Computed values

Calculations on CaCoTi2O6 (R3) with HSE06, on the structure from r2SCAN+U yield an electronic permittivity of 4.62.

Calculations on the (001) facet of Y2InN (Cmcm, No. 63) with DFT-r2SCAN yield a work function of 2.98 eV.

With DFT-r2SCAN, we obtain for the (0001) facet of ScNbB4 (P6/mmm, No. 191) a surface energy of 3.47 J/m2.

With DFT-r2SCAN, we obtain for Be4Al4C2Se3S3 (Pmm2, No. 25) (temperature: 300) a lattice thermal conductivity along c at 300 K by the Boltzmann equation in r2SCAN of 20.84 W/(m K) and a rise in the lattice thermal conductivity in r2SCAN at 300 K with one isotope of each element of 22.3 %.

Experimentally, TiTa2O7 (alloy, C2/m) has a refractive index of 2.29 (at 589 nm, spectroscopic ellipsometry). Calculations on TiTa2O7 (C2/m, No. 12) with r2SCAN+U, of the electrons alone, at long wavelengths yield a birefringence of 0.081 and a refractive index of 2.164.

With DFT-r2SCAN, we obtain for AgZn2AlSe4 (P-42m) a density of 5.10 g/cm³ and a cohesive energy of 3.20 eV/atom.

Calculations on CSe2 (Cmce, No. 64) with rev-vdW-DF2 yield a volume of 28.2 Å³/atom.

Calculations on Gd6WO12 (R-3, No. 148) with HSE06, on the structure from r2SCAN yield an electronic permittivity in HSE06 of 4.14.

With DFT-r2SCAN, we obtain for MgPdAs (I4/mmm, No. 139) a magnetic moment of 0.00 μB/atom.

With DFT-r2SCAN, we obtain for the (001) facet of Rb3CuO2F2 (Immm, No. 71) a surface energy of 0.27 J/m2.

With DFT-r2SCAN, we obtain for the (0001) surface of ZrTaB4 (P6/mmm) a surface energy of 3.18 J/m2.

With r2SCAN+rVV10, we obtain for the (20-1) facet of MgAl3NOF12 (Cm, No. 8) (remark: may be polar) a surface energy of 0.78 J/m2.

With DFT-r2SCAN, we obtain for the (21-31) facet of Ca2Mg2Cu6Zn9 (R-3m, No. 166) a surface energy of 1.13 J/m2.

Calculations on ScSiTe3 (R-3, No. 148) with r2SCAN+rVV10 yield a magnetic moment of 0.00 μB/atom.

Calculations on grossular (Ca3Al2Si3O12) with r2SCAN, averaged at 300 K, over all directions yield a mean hole mass of 6.92 mₑ.

Calculations on MgAl2SiP4 (Pmn21) with DFT-r2SCAN yield a volume of 20.8 Å³/atom.